Computed values

Crystal	Symmetry	System	Theory	Remark	Result	expt.
Li3NbTe4	P-43m	-	DFT (PBEsol)	-	total (electronic + ionic) dielectric constant 5.4	-
Hf3TaNi2	Fmm2	-	r²SCAN+rVV10	-	formation enthalpy -0.29 eV per atom	-
PtNi3	R-3m	-	PET-OMat-S (machine-learned potential)	-	lowest zone-center optical phonon frequency (negative if imaginary) 74.70 cm^-1	-
HgCd4Se2Te3	R3m	-	Stillinger-Weber (force field)	-	C44 19.69 GPa; Hill-averaged Poisson ratio 0.298; longitudinal wave velocity of the polycrystalline aggregate 3.458 km s⁻¹; transverse sound velocity vt of the polycrystalline aggregate 1.856 km s⁻¹; elastic Debye temperature θD 195.7 K	-
NaLiTe	F-43m	-	SevenNet-0 (machine-learned potential)	-	modulus of rigidity (Hill average) 5.25 GPa; aggregate Young's modulus Y (VRH) 14.42 GPa; C11 31.91 GPa; C12 12.24 GPa; C44 3.36 GPa; Hill-averaged Poisson ratio 0.372	-
SrLaAg2Ge2	P-3m1	-	DFT (PBEsol)	-	cell volume per atom 23.8 Å³ per atom	-
Ba2SrZn3O6	C2	-	DFT (r2SCAN)	doubtful: two programs disagree under PBEsol	Ba–neighbour distance averaged over the 4 closest atoms 2.667 Å	-
BaNbBiO6	P312	-	r²SCAN0+SOC	-	cell volume per atom 16.3 Å³ per atom	-
WMoSi2	P-6m2	-	DFT (r2SCAN)	-	mean density of states in a window of roughly ±0.2 eV centred on EF 0.324 states/eV per atom; average vF 4.710 10⁵ m/s; polarization-averaged intraband plasma energy 3.786 eV; in-plane Drude plasma frequency 3.651 eV; ωp ∥ c 4.043 eV; directionally averaged resistivity–mean free path product 17.64 10⁻¹⁶ Ω m²	-
1T-PtS2	P-3m1	-	GW (G0W0@HSE06)	-	calculated direct band gap 1.793 eV	-
CdSiF6	R-3	-2% biaxial strain parallel to (10-10)	hybrid DFT (HSE06)	without LO-TO splitting	top zone-centre optical mode 715 cm^-1	-
Ga4P2AsSb	Pmm2	-	DFT (PBEsol)	-	cell volume per atom 22.6 Å³ per atom	-
LaNi3Cu2	P6/mmm	-	DFT (r2SCAN)	-	resistivity ρ at 300 K 17.9 μΩ cm	-
D03 triiron aluminide	-	+3.6% biaxial strain parallel to (111)	PET-OMat-S (machine-learned potential)	-	cell volume per atom 12.5 Å³ per atom	-
Au3AlGa2O6	C2/m	-	GW (G0W0@r²SCAN)	-	calculated VBM–CBM gap 1.27 eV	-
chalcopyrite zinc germanium nitride	-	+0.5% biaxial strain parallel to (001)	DFT-LDA	-	cell volume per atom 11.2 Å³ per atom	unstrained ZnGeN2 (Pna21): volume = 11.40 Å³/atom (diffraction)
PbZn3Se2Te2	Cm	-	DFT (PBEsol)	-	cell volume per atom 27.6 Å³ per atom	-
In3GaAl2P6	Pmm2	-	GW (G0W0@r²SCAN)	-	calculated VBM–CBM gap 2.24 eV	-
WCu2Ni	I4/mmm	-	SevenNet-0 (machine-learned potential)	without LO-TO splitting	top zone-centre optical mode 220 cm^-1	-
PdCd2	P-3m1	-	DFT (r2SCAN)	-	lowest zone-center optical phonon frequency (negative if imaginary) 61.48 cm^-1	-
In2Ga3As3Bi2	R3m	-	PET-MAD-S 1.6 (machine-learned potential)	without LO-TO splitting	top zone-centre optical mode 257 cm^-1	-
Ba2Ga2O5	Imma	-	DFT (r2SCAN)	without LO-TO splitting	top zone-centre optical mode 867 cm^-1	-
Ba2Li3Al	Cm	-	DFT (PBEsol)	-	lowest zone-center optical phonon frequency (negative if imaginary) 55.77 cm^-1	-
NiCu2Al	P4/mmm	at the lattice parameters of TiCu2Al	DFT (r2SCAN)	-	mean density of states in a window of roughly ±0.2 eV centred on EF 0.456 states/eV per atom; average vF 5.462 10⁵ m/s; largest on-site spin moment 0.000 Bohr magnetons; polarization-averaged intraband plasma energy 5.637 eV; in-plane Drude plasma frequency 6.266 eV; ωp ∥ c 4.099 eV	-